| crystal | symmetry | case | experiment | functional | remark | maximum zone-center phonon frequency (no LO-TO splitting) [cm^-1] |
|---|---|---|---|---|---|---|
| GdScO3 | Pnma | - | highest zone-centre phonon 669 cm⁻¹ (single crystal, polarized Raman scattering at room temperature) | HSE06 | without LO-TO splitting | 669 |
| Ta₅Pd intermetallic | P4/mmm | - | - | PBEsol | without LO-TO splitting | 175 |
| rubidium gadolinium indium iodide (RbGdIn₂I₆) | R3 | - | - | PBEsol | without LO-TO splitting | 127 |
| BiAsTe₂S | P2/m | - | - | rVV10 | without LO-TO splitting | 221 |
| zinc lead phosphide (ZnPbP₂) | I-42d | - | - | PET-OMat-S+D3(BJ) (machine-learned potential) | without LO-TO splitting | 344 |
| zincblende GaAs | - | sheared by +6.75% between the [001] and [110] axes | unstrained GaAs (F-43m): highest zone-centre phonon 269.1 cm⁻¹ (polycrystal, 295 K, micro-Raman) | PET-OMAD-S (machine-learned potential) | without LO-TO splitting | 264 |
| TiNbCu₃Al intermetallic | Amm2 | - | - | PBEsol | without LO-TO splitting | 321 |
| BaIrSiO6 | P312 | -2% uniaxial strain along [11-20] | - | SevenNet-l3i5 (machine-learned potential) | without LO-TO splitting | 702 |
| TaWS₃Te | P3m1 | - | - | rVV10 | without LO-TO splitting | 375 |
| Ti₃Ga₂ intermetallic | R-3m | - | - | r²SCAN | without LO-TO splitting | 275 |
| Zn₂TeSe | Cm | (001) plane strained biaxially by +1.6% | - | r²SCAN | without LO-TO splitting | 232 |
| Cd₂SeTe | I-42d | pressurized to 2 GPa | - | r²SCAN | without LO-TO splitting | 192 |
| titanium rhodium silicide (TiRhSi) | P6₃/mmc | - | - | PBEsol | without LO-TO splitting | 351 |
| LaFeGe3 | I4mm | -1.5% biaxial strain in the (001) plane | - | r²SCAN | without LO-TO splitting | 307 |
| MgSiO₃ | Ibam | - | MgSiO3 (R-3): highest zone-centre phonon 802 cm⁻¹ (powder, 293 K, Raman spectroscopy) | PET-OMat-S (machine-learned potential) | without LO-TO splitting | 1085 |
| delafossite CuAlO₂ | R-3m | - | highest zone-centre phonon 767 cm⁻¹ (delafossite, powder, Raman spectroscopy) | r²SCAN | without LO-TO splitting | 773 |